{"formula": "orthorhombic Al1 Ta5", "sg": "Cmmm, No. 65", "xc": "SevenNet-l3i5 (machine-learned potential)", "remark": "doubtful: it relaxed to a cell whose proportions differ from the given one's by over 8%", "average volume per atom [Å3/atom]": 17.9}
{"formula": "monoclinic Br6 Ca2 Pb1", "sg": "C2/m, No. 12", "xc": "HSE06+D3(BJ)", "average volume per atom [Å3/atom]": 32.3}
{"formula": "orthorhombic Ag2 Ba1 Sn1 Te4", "sg": "I222, No. 23", "xc": "HISS", "average volume per atom [Å3/atom]": 34.8}
{"formula": "cubic Mo1 Ru2 Zn1", "sg": "Fm-3m, No. 225", "case": "at 10 GPa", "xc": "SCAN", "average volume per atom [Å3/atom]": 13.4}
{"formula": "IrRhCuGa", "sg": "F-43m", "xc": "DFT-r2SCAN", "average volume per atom [Å3/atom]": 13.2}
{"formula": "rhombohedral As1 Ga5 P1 Sb3", "sg": "R3m, No. 160", "xc": "DFT-r2SCAN", "average volume per atom [Å3/atom]": 25.9}
{"formula": "Al3AsSb2", "sg": "Imm2", "case": "at 6 GPa", "xc": "DFT-r2SCAN", "average volume per atom [Å3/atom]": 25.0}
{"formula": "CsCl-type FeSi", "case": "under biaxial strain of +2% in the (110) plane", "xc": "DFT-r2SCAN", "average volume per atom [Å3/atom]": 10.4}
{"formula": "ScTiAu2", "sg": "P4/mmm", "xc": "DFT-PBEsol", "average volume per atom [Å3/atom]": 17.8}
{"formula": "CaRh2GaSi", "sg": "I4mm", "case": "at 15 GPa", "xc": "DFT-PBEsol", "average volume per atom [Å3/atom]": 15.4}
{"formula": "orthorhombic B2 In1 Mn2", "sg": "Cmmm, No. 65", "xc": "HISS", "average volume per atom [Å3/atom]": 10.0}
{"formula": "Zn2NH", "sg": "R-3m", "xc": "DFT-PBEsol", "average volume per atom [Å3/atom]": 9.8}
{"formula": "orthorhombic Li1 Mg1 O4 V1", "sg": "Cmcm, No. 63", "xc": "DFT-PBEsol", "average volume per atom [Å3/atom]": 10.7, "experimental value": "volume = 10.80 Å³/atom (293 K, diffraction)"}
{"formula": "tetragonal Cd1 Mg1 Te2", "sg": "P-4m2, No. 115", "case": "under biaxial strain of -1.5% in the (001) plane", "xc": "DFT-PBEsol", "average volume per atom [Å3/atom]": 33.5}
{"formula": "hexagonal Ag1 Cs1 Te1", "sg": "P-6m2, No. 187", "xc": "DFT (LDA)", "average volume per atom [Å3/atom]": 34.2}
{"formula": "trigonal Hf1 S2 Se4 Zr2", "sg": "P3m1, No. 156", "case": "at 1.5 GPa", "xc": "HSE06+D3(BJ)", "average volume per atom [Å3/atom]": 22.2}
{"formula": "TaCoRh", "sg": "C2/m", "case": "-1.5% biaxial strain in the (001) plane", "xc": "DFT-r2SCAN", "average volume per atom [Å3/atom]": 13.5}
{"formula": "CsCl-type SrTe", "sg": "Pm-3m", "xc": "MS2", "average volume per atom [Å3/atom]": 33.6}
{"formula": "orthorhombic Ca1 Se3", "sg": "Aea2, No. 41", "xc": "DFT (LDA)", "average volume per atom [Å3/atom]": 23.9}
{"formula": "zincblende CuI", "case": "at 2 GPa", "xc": "GFN1-xTB (tight binding)", "average volume per atom [Å3/atom]": 28.6, "experimental value": "CuI (F-43m) at ambient pressure: volume = 27.74 Å³/atom (diffraction)"}
{"formula": "tetragonal Cu2 Ga1 Ti1", "sg": "P4/mmm, No. 123", "xc": "DFT-HSE06", "remark": "doubtful: it relaxed to a cell whose proportions differ from the given one's by over 8%", "average volume per atom [Å3/atom]": 14.1}
{"formula": "černýite (Cu2CdSnS4)", "case": "+2.4% strain applied along the [001] axis", "xc": "BEEF-vdW", "average volume per atom [Å3/atom]": 22.5}
{"formula": "BaLa2SnO6", "sg": "R3", "xc": "r2SCAN+rVV10", "average volume per atom [Å3/atom]": 16.7}
{"formula": "hexagonal Al5 V1", "sg": "P6_322, No. 182", "xc": "SCAN+rVV10", "average volume per atom [Å3/atom]": 14.9}